Within DFT (PBEsol), a neutral As-on-Rh antisite (12-fold site) in SrRh6SiAs3 in P-6m2 (33-atom cell) is found to have an average DOS within approximately ±0.4 eV of the Fermi level of 0.457 states/eV per atom.
Pb2Lu in I4/mmm was studied in DFT-LDA, where its average DOS within approximately ±0.2 eV of the Fermi level equals 0.927 states/eV per atom and its avg. Fermi velocity vF equals 5.999 10⁵ m/s.
Neutral tungsten on the molybdenum site (W_Mo) (site 1 of 2) in Mo3WSe6Te2 in P-6m2 (relative to the pure elements, supercell of 36 atoms) was studied in vdW-DF2 (remark: doubtful: it includes the strain energy of another functional's geometry), where its formation energy E_f equals 0.5 eV.
The neutral hydrogen interstitial (H_i) in ZnPb5S5Te in P1 (relative to the pure elements, supercell of 24 atoms) was studied in MS0 (remark: doubtful: it includes the strain energy of another functional's geometry), where its formation energy E_f equals 0.9 eV.
Within MS2, a substitutional silicon impurity at the carbon site (Si_C) in ditungsten carbide in Pbcn (1-in-8 replacement) is found to have an average DOS within approximately ±0.4 eV of the Fermi level of 0.494 states/eV per atom.
Within DFT (r2SCAN), a neutral rubidium self-interstitial (Rb_i) in PtRb3H5 in P4/mbm (simulation box of 36 atoms) is found to have a maximum host-atom displacement of 1.502 Å.
A neutral Cl vacancy in CuH3NCl in I213 (48-atom cell, from the pure elements) was studied in mBEEF (remark: doubtful: it includes the strain energy of another functional's geometry), where its formation energy E_f equals 3.9 eV.
Within MACE-MPA-0 (machine-learned potential), the neutral hydrogen interstitial (H_i) in lithium metasilicate in Cmc21 (relative to the pure elements, supercell of 36 atoms) is found to have a formation energy E_f of 0.9 eV.
The (100) surface of Ir2FeW in I4/mmm (film thickness 7.7 Å) was studied in DFT (PBEsol), where its total magnetic moment per atom equals 0.5 μ_B/atom.
Within DFT (r2SCAN), Pb substituting for Al in Cu7Al in Fm-3m (1 in 4) is found to have an average DOS within approximately ±0.4 eV of the Fermi level of 0.277 states/eV per atom.
A neutral vacancy on the selenium sublattice (V_Se) (4-fold site) in potassium pentaselenide in C2/m (28-atom simulation cell, K-rich chemical potentials) was studied in DFT (PBEsol), where its formation energy E_f equals 0.3 eV.
Within hybrid DFT (HSE06), the (100) surface of Rh2Ge in Pnma (film thickness 8.1 Å) is found to have a calculated energy gap of 0.0 eV.
SrPt4B in P6/mmm was studied in DFT (r2SCAN), where its cell parameter a equals 5.553 Å and its length of lattice vector c equals 7.516 Å.
The (110) surface of Ga2YLa in P4/mmm (film thickness 15.3 Å) was studied in hybrid DFT (HSE06) (remark: doubtful: it includes the strain energy of another functional's geometry), where its surface formation energy equals 1.0 J m⁻².
VBi2SbO8 in I-4 was studied in optB88-vdW, where its hole conductivity effective mass (directional harmonic mean) equals 1.273 m₀.
Zn3RhLa3Ge2 in P-62m was studied in PET-MAD-S 1.6 (machine-learned potential), where its Hill shear modulus equals 37.74 GPa, its E_Hill equals 95.28 GPa, its single-crystal elastic constant C11 equals 92.83 GPa, its single-crystal elastic constant C12 equals 39.23 GPa, its single-crystal elastic constant C13 equals 54.25 GPa and its single-crystal elastic constant C33 equals 139.8 GPa.
The (110) surface of Y5Te in P4/mmm (5.4 Å film) was studied in N12, where its calculated energy gap equals 0.0 eV.
Within DFT (PBEsol), KMo3Te3 in P63/m is found to have a formation energy per atom of -0.5 eV/atom.
Within DFT (PBEsol), the (100) surface of PbTe3 in P4/nmm (film thickness 6.7 Å) (remark: doubtful) is found to have an average DOS within approximately ±0.2 eV of the Fermi level of 0.297 states/eV per atom.
Within DFT (PBEsol), In substituting for Si in K2SiP2 in Ibam (1 in 6) is found to have a substitution energy E_sub of 1.3 eV.
V substituting for Mg in chalcopyrite MgSiAs2 in I-42d (1 in 10) was studied in DD-r2SCANH (remark: doubtful), where its calculated largest energy gap near the Fermi level equals 1.210 eV and its calculated E_gap (HOMO-LUMO) equals 1.210 eV. When undoped MgSiAs2 (I-42d) is measured, the band gap is 1.83 eV.
Within r2SCAN+SOC, the (100) surface of AgMo5 in P2/m (film thickness 8.0 Å) is found to have an average DOS within approximately ±0.2 eV of the Fermi level of 0.712 states/eV per atom.
Within DFT (r2SCAN), Ag3MgCa4Sr4 in P1 (remark: doubtful: the cell and its end members may not have kept one structure) is found to have an enthalpy of mixing ΔH_mix from the C2/m end members SrCaAg and SrCaMg of 9.997 meV per atom.
The (001) surface of Mn3P in Cmcm (3.4 Å film) was studied in DFT (r2SCAN) (remark: not the ground state), where its total magnetic moment per atom equals 3.0 μ_B/atom.
Within PET-OMat-S (machine-learned potential), Co5Mo2Cr in Cmmm is found to have a bulk elastic modulus of 226 GPa.
A substitutional iron impurity at the tungsten site (Fe_W) (next to 1 S) in W3NbS4Te4 in Pm (1-in-6 replacement) was studied in r2SCAN+rVV10, where its average DOS within approximately ±0.4 eV of the Fermi level equals 0.308 states/eV per atom, its spin polarisation in the vicinity of the Fermi level equals 18.81 %, its total magnetization of the cell equals 1.548 Bohr magnetons and its highest spin moment of any atom equals 2.497 Bohr magnetons.
Within DFT (r2SCAN), Zr3Ti3Ge2P in P-62m is found to have a formation energy per atom of -1.0 eV/atom.
Within DFT (r2SCAN), Ta2LuYO8 in I-4 is found to have a hole conductivity effective mass (directional harmonic mean) of 2.042 m₀ and a median energy of optical transitions of 9.263 eV.
Within DFT-LDA, a neutral vacancy on the sulfur sublattice (V_S) in Al2S2Se in I41md (relative to the pure elements, supercell of 40 atoms) (remark: doubtful: it includes the strain energy of another functional's geometry) is found to have a formation energy E_f of 3.9 eV.
A substitutional magnesium impurity at the zinc site (Mg_Zn) (site 1 of 2) in Zn3Hg3Cd2S8 in P-4 (1-in-6 replacement) was studied in DFT (PBEsol), where its substitution energy E_sub equals -1.2 eV.
Within DFT-LDA, the (101) surface of Hf2Ge in I4/mcm (8.2 Å film) is found to have a workfunction of 3.6 eV.
Within hybrid DFT (HSE06), the (10-10) surface of Ti6BP2 in P-62m (film thickness 5.6 Å) is found to have a workfunction of 3.9 eV.